Calculated properties

According to GGA-PBEsol, gamma-CuTi-type ZrAg has a density of states within about 0.2 eV of the Fermi level of 0.554 states/eV per atom and a mean Fermi velocity of 5.028 10⁵ m/s. According to MACE-MPA-0 (machine-learned potential), a sheet of GeS (remark: without LO-TO splitting) has a highest zone-center phonon of 303 cm-1. At the r²SCAN level, Ti (space group P6/mmm) (remark: without LO-TO splitting) shows a highest zone-center phonon of 237 cm-1. At the GGA-PBEsol level, MnS (space group P63/mmc) (10 GPa) (remark: doubtful) shows a volume of 12.0 Å³/atom. When MnS (F-43m) at ambient pressure is measured, the volume is 21.95 Å³/atom (diffraction). At the PBE+D3(BJ) level, CuAsCl4 (space group C2/m) shows a density of 3.393 g/cm³, a mean distance to the nearest neighbour of 2.487 Å, a lattice constant a of 11.75 Å, a lattice constant b of 3.595 Å, a lattice constant c of 6.531 Å and a β of the conventional cell of 96.12 °. At the r²SCAN level, SrCo3Mn4O12 (space group Im-3) shows a magnetic moment of 1.05 μB/atom. According to GGA-PBEsol, a two-dimensional structure of ordered Zr0.5Ti0.5SSe (uniaxial strain ε_yy = +2%, y in-plane and ⊥ shortest lattice vector) has a lattice constant a of 3.533 Å, a lattice constant b of 6.289 Å, a mean distance to the nearest neighbour of 2.492 Å, a height between the outermost atoms of 3.138 Å, a shortest distance from Se to its first shell of neighbours of 2.556 Å and a longest distance from Se to its first shell of neighbours of 2.677 Å. At the SevenNet-l3i5 (machine-learned potential) level, TiHfCN (space group P4/mmm) (remark: without LO-TO splitting) shows a highest zone-center phonon of 592 cm-1.